Formula  Space group  System  Theory  Result  lab value
alpha-quartz beryllium difluoride(0001)  No. 152  8.8 Å film  r²SCAN  surface energy γ 0.9 J/m²  -
CoSiV  No. 216  -  GGA-PBE  calculated minimum direct energy gap 1.034 eV  -
CoFeNiPd  No. 47  -  GGA-PBEsol  unit-cell edge length a 3.561 angstrom; lattice parameter b 3.580 angstrom; unit cell dimension c 3.691 angstrom  -
ordered W0.5Mo0.5Se2  No. 51  2D form, 2 layers  HSE06@PBE  calculated minimum direct energy gap 1.793 eV  bulk W0.5Mo0.5Se2 (alloy, P63/mmc): smallest direct gap 1.6 eV (80 K, reflectance)
ordered Sc0.8Al0.2N  No. 12  -  GGA-PBEsol  cell volume per atom 11 Å³ per atom  -
Co2NiSi6  No. 71  Co-site Cu, 12.5% Cu  GGA-PBEsol  density of states within about 0.4 eV of the Fermi energy 0.202 states/eV per atom  -
Ge2MoSi2W(100)  No. 12  16.0 Å film  GGA-PBEsol  density of states within about 0.2 eV of the Fermi energy 0.443 states/eV per atom  -
B-type Sc2O3  C2/m  -  GGA-PBEsol  mean separation ⟨d⟩ between scandium and its 6 closest neighbors 2.139 angstrom  -
Al4AuCu(100)  No. 97  9.2 Å film  GGA-PBEsol  density of states within about 0.2 eV of the Fermi energy 0.292 states/eV per atom  -
ordered RuP0.5As0.5(100)  No. 31  8.0 Å film  GGA-PBEsol  surface energy γ 1.6 J/m²  -
C49 TiSi2  Cmcm  neutral Ti vacancy, 30-atom cell  GGA-PBEsol  density of states within about 0.4 eV of the Fermi energy 0.283 states/eV per atom  -
δ′-Ti2N  I41/amd  (100) surface, 8.2 Å film  AM05  electron work function 2.7 eV  -